First-principles data

According to rev-vdW-DF2, tetragonal PdCuZn2 (space group P4/mmm, no. 123) has a volume of 13.7 Å³/atom. According to r2SCAN-L, tetragonal InBi (space group P4/nmm, no. 129) (+1.6% biaxial strain in the (001) plane) has a volume of 32.1 Å³/atom. As measured, unstrained InBi (P4/nmm) has a volume of 29.88 Å³/atom (diffraction). According to r2SCAN+rVV10, orthorhombic La2InSi2 (space group Immm, no. 71) has a volume of 25.0 Å³/atom. At the r2SCAN+SOC level, orthorhombic ZrMo5 (space group Cmmm, no. 65) shows a volume of 16.5 Å³/atom. According to PET-OMAD-S (machine-learned potential), chalcostibite CuSbS2 has a volume of 20.0 Å³/atom. When it is measured, the volume is 20.69 Å³/atom (diffraction). According to MACE-MPA-0+D3(BJ) (machine-learned potential), SrCaSb (space group I4/mmm) (at 4 GPa) has a volume of 30.0 Å³/atom. According to r²SCAN, β-Bi2Ti4O11 has a volume of 12.2 Å³/atom. In experiments on it, the volume is 12.24 Å³/atom (diffraction). According to r2SCAN+D4, B1 MgSe has a volume of 20.2 Å³/atom. According to GGA-PBEsol, tetragonal NbNiSi (space group I4/mmm, no. 139) has a volume of 13.3 Å³/atom. According to r²SCAN, wurtzite InN (space group P63mc) (+3% uniaxial strain along [1-100]) has a volume of 15.8 Å³/atom. In experiments on unstrained InN (P63mc), the volume is 15.39 Å³/atom (diffraction). According to HSE, hexagonal YZrCu2Ge2 (space group P-6m2, no. 187) has a volume of 17.8 Å³/atom. According to GGA-PBEsol, trigonal KRhTe2 (space group P-3m1, no. 164) has a volume of 27.5 Å³/atom. At the r²SCAN level, rhombohedral Ti4Pt (space group R-3m, no. 166) shows a volume of 16.1 Å³/atom. At the HSEsol level, monoclinic BiFeO3 (space group Pm, no. 6) (remark: not the ground state) shows a volume of 13.2 Å³/atom. As measured, BiFeO3 (R3c) has a volume of 12.36 Å³/atom (296 K, diffraction). According to r²SCAN, rhombohedral Pt2Au3 (space group R-3m, no. 166) (+1% biaxial strain in the (0001) plane) has a volume of 16.6 Å³/atom. At the r2SCAN+D3(BJ) level, monoclinic InSbSe (space group Pm, no. 6) shows a volume of 33.5 Å³/atom. According to EAM (force field), trigonal Fe7Al2 (space group P-3m1, no. 164) has a volume of 12.4 Å³/atom. According to r²SCAN, monoclinic LaTe2 (space group C2/m, no. 12) (-0.75% uniaxial strain along [100]) has a volume of 37.4 Å³/atom. Experimentally, unstrained LaTe2 (P4/nmm) has a volume of 31.74 Å³/atom (diffraction). According to r²SCAN, trigonal TaCo2P2 (space group P-3m1, no. 164) has a volume of 13.0 Å³/atom. According to MACE-MPA-0 (machine-learned potential), trigonal Ga3NAs2 (space group P3m1, no. 156) (+2.4% biaxial strain in the (10-10) plane) has a volume of 20.0 Å³/atom. According to GGA-PBEsol, tetragonal K2OsO2Br4 (space group I4/mmm, no. 139) has a volume of 26.7 Å³/atom. At the GGA-PBEsol level, monoclinic Pb2Cd2S3Te (space group Pm, no. 6) (+3% uniaxial strain along [010]) shows a volume of 29.6 Å³/atom. According to CAM-B3LYP, rhombohedral In2GaAlAs4 (space group R3m, no. 160) has a volume of 25.5 Å³/atom. At the HSE level, tetragonal CoPtNi2 (space group P4/mmm, no. 123) (remark: doubtful: it relaxed to a cell whose proportions differ from the given one's by over 8%) shows a volume of 12.8 Å³/atom.